[DFT-PBEsol] BeZn3S4 (space group R3m): ΔEf = -0.86 eV atom⁻¹
[DFT-PBEsol] Y2H2O2SeS (space group Pm), on the lattice of In2H2O2SeS: total (electronic + ionic) dielectric constant = 10.4
[PET-OMAD-S+D3(BJ) (machine-learned potential)] GaBr (space group C2/m): softest optical mode frequency at q = 0 (negative if unstable) = 40.26 cm^-1
[DFT-r2SCAN] In2AlP2Sb (space group P3m1) (remark: without LO-TO splitting): highest phonon wavenumber at q = 0 (without LO–TO splitting) = 353 cm^-1
[DFT-HSE06] CdPtSn2O6 (space group Cmmm), -0.75% [001] uniaxial strain: total energy per atom referenced to zero strain = 0.590 meV/atom, uniaxial stress (+ tensile, − compressive) = -1.993 GPa
[TASK] RbAlPH (space group P6_3mc): harmonic average of the effective mass of holes over crystal directions = 0.566 m0
[DFT (LDA)] CaNi3Al2 (space group P6/mmm): bulk modulus K = 130 GPa
[DFT-r2SCAN] Al2PSb (space group R-3m): electronic DOS in a window of about ±0.2 eV centered on the Fermi energy = 0.326 states/eV per atom
[rVV10] Ge2STeSe2 (space group Cm): V/N = 30.4 A^3/atom
[DFT-r2SCAN] Pt2Al3 (space group I4/mmm), using the Co2Al3 cell parameters: softest optical mode frequency at q = 0 (negative if unstable) = 98.17 cm^-1
[r2SCAN+D3(BJ)] epsilon-InSe (space group P-6m2), at 4 GPa: calculated bandgap energy = 0.97 eV; vs measured: InSe (P-6m2) at ambient pressure: band gap = 1.31 eV (4 K, near-band-edge photoluminescence peak)
[HISS] MoPt3 (space group Pmmn): V/N = 14.8 A^3/atom